Calculated properties

The (10-1) surface of GaSi3C3N (Pm) (ending in Ga over C, from the bulk band edges) was studied in HSE06, where its valence band maximum below the vacuum level equals 6.49 eV.
a (010)-oriented monoclinic BaAl$_4$Se$_7$ surface (Pc) (terminated by Se (out of 3 Se) over Se, from the bulk band edges) was studied in HSE06, where its valence band maximum below the vacuum level equals 6.70 eV.
Within r2SCAN+rVV10, a (010)-oriented CsDyZnSe₃ surface (Cmcm, #63) (top layer Cs, then 2 Se, from the bulk band edges) (remark: 4f levels left out) is found to have a valence band maximum below the vacuum level of 3.36 eV.
When CuSCN (beta-CuSCN, P63mc) is measured, the ionisation energy is 5.72 eV (film, synchrotron photoelectron spectroscopy). a (10-10)-oriented hexagonal CuSCN surface (P6$_3$mc) (terminated by CuSCN over CuSCN, from the bulk band edges) was studied in r²SCAN, where its valence band maximum below the vacuum level equals 4.89 eV.
a (010)-oriented monoclinic C$_8$H$_{12}$MnN$_{10}$O$_2$ surface (Cc) (terminated by H over H, H, H, 2 C, NH, N (out of ON$_2$), C, C, H, N, ON (out of ON$_2$), N, Mn and H, from the bulk band edges) was studied in r2SCAN+rVV10, where its valence band maximum below the vacuum level equals 4.19 eV.
a (101)-oriented tetragonal In$_3$AlSb$_4$ surface (I-42m) (terminated by Sb over In, from the bulk band edges) was studied in r2SCAN+rVV10, where its valence band maximum below the vacuum level equals 4.68 eV.
Within HSE06, a (100)-oriented orthorhombic AgZnPS$_4$ surface (Pna2$_1$) (terminated by 2 S over Zn, from the bulk band edges) is found to have a valence band maximum below the vacuum level of 6.69 eV.
a (100)-oriented orthorhombic BiCuSF$_2$ surface (Cmcm) (terminated by BiCuSF$_2$ over BiCuSF$_2$, from the bulk band edges) was studied in r²SCAN, where its valence band maximum below the vacuum level equals 5.71 eV.
a (010)-oriented orthorhombic Pb$_5$ZrTi$_4$O$_{15}$ surface (Cmm2) (terminated by a half-occupied layer of O over PbTiO, 2 O, PbTiO, 2 O and PbZrO, from the bulk band edges) was studied in r²SCAN, where its valence band maximum below the vacuum level equals 6.11 eV.
Within HSE06, a (10-1)-oriented triclinic CuSnF$_6$ surface (P-1) (terminated by a half-occupied layer of F over 2 F and CuSn, from the bulk band edges) is found to have a valence band maximum below the vacuum level of 10.04 eV.
The (001) surface of Lu5Ru2O12 (C2/m) (ending in half a plane of Ru over 2 O, from the bulk band edges) was studied in r²SCAN, where its valence band maximum below the vacuum level equals 5.82 eV.
Within r²SCAN, the (100) surface of Ba4Ti3O10 (I4/mmm) (ending in Ba4Ti3O10 over Ba4Ti3O10, from the bulk band edges) is found to have a valence band maximum below the vacuum level of 4.63 eV.